Simulation summary

Formula  Space group  System  Theory  Remark  Result  experiment
ordered RuGe$_{0.25}$Si$_{0.75}$  R3, No. 146  +3% axial strain in the [0001] direction  MACE-MPA-0 (machine-learned potential)  -  strain energy E$_s$ 10.81 meV/atom; uniaxial stress (tension positive) 8.218 GPa  -
GaSb  R-3m  -  DFT (PBEsol)  -  elastic tensor component C$_{44}$ 26.38 GPa; Poisson's ratio (Hill) 0.259; Vickers hardness (empirical model) 4.329 GPa; v$_L$ (polycrystal) 3.995 km/s; v$_t$ (polycrystal) 2.280 km/s; elastic-constant Debye temperature T$_D$ 246.0 K  GaSb (F-43m): Poisson's ratio = 0.248 (isotropic average of measured elastic constants), longitudinal speed of sound = 4.26 km/s (298 K), transverse speed of sound = 2.52 km/s; GaSb (zincblende, F-43m): hardness = 450 kgf/mm², Debye temperature = 266 K (300 K)
MgZn3O4  Pm  -  DFT (PBEsol)  -  energy difference ΔE with respect to the Cm arrangement having 42% dissimilar-atom pairs -0.023 meV/atom  -
HfMgCaGe$_2$  Cmmm, No. 65  +1% isotropic strain within the (001) plane  DFT (PBEsol)  -  cell volume per atom 20.5 Å^3/atom  -
Cs2PtC2  P-3m1  -  HSE06@PBE  -  calculated band gap E$_g$ 2.05 eV  -
AlCu  P-6m2  -  DFT-LDA  -  cell volume per atom 12.8 Å^3/atom  AlCu (C2/m): volume = 14.03 Å³/atom (diffraction)
CdHgS2  P3m1  -3.6% biaxial strain in the (10-10) plane  DFT (PBEsol)  without LO-TO splitting  highest-frequency Γ mode without LO–TO splitting 301 cm^-1  -
SnSi$_5$  Imm2, No. 44  1.5 GPa  MACE-MPA-0 (machine-learned potential)  -  cell volume per atom 22.4 Å^3/atom  -
MoTiSe$_4$  Imma, No. 74  -  r2SCAN meta-GGA  -  cell volume per atom 21.4 Å^3/atom  -
ordered MoS$_{0.25}$Se$_{0.25}$Te$_{1.5}$  Pm, No. 6  +0.75% axial strain in the [010] direction  r2SCAN meta-GGA  -  calculated minimum direct band gap 0.934 eV  -
SnGeO4  Cmmm  -1.5% biaxial strain in the (010) plane  HSE06 hybrid DFT  -  calculated minimum direct band gap 2.780 eV  -
AlAuCo  P3m1, No. 156  -  DFT (PBEsol)  -  magnetic moment 0.30 Bohr magnetons per atom  -